Formula	Symmetry	Functional	Volume [Å³ per atom]	experiment
CsMg2SbH2	P-3m1	r2SCAN+rVV10	27	-
PrH2F	I4/mmm	DFT (r2SCAN)	11	-
Sn5Sb4Te3	P3m1	rev-vdW-DF2	31	-
zincochromite (ZnCr2O4)	-	r2SCAN+U	10	volume = 10.32 Å³/atom (298 K, diffraction)
Ta6CuGe	Pm-3	DFT (r2SCAN)	17	-
half-Heusler TaFeSb	F-43m	DFT (r2SCAN)	17	-
SrPtHg8	P4/mmm	DFT (r2SCAN)	25	-
YPt3H4	P63/mmc	DFT (r2SCAN)	11	-
CaHI	P4/nmm	optB86b-vdW	23	volume = 24.70 Å³/atom (diffraction)
BaB5C	P4mm	DFT (r2SCAN)	10	-
Na2SbO(PO4)	P4/nmm	DFT (r2SCAN)	14	-
Tl2BaTiSe4	I-42m	DFT (r2SCAN)	31	-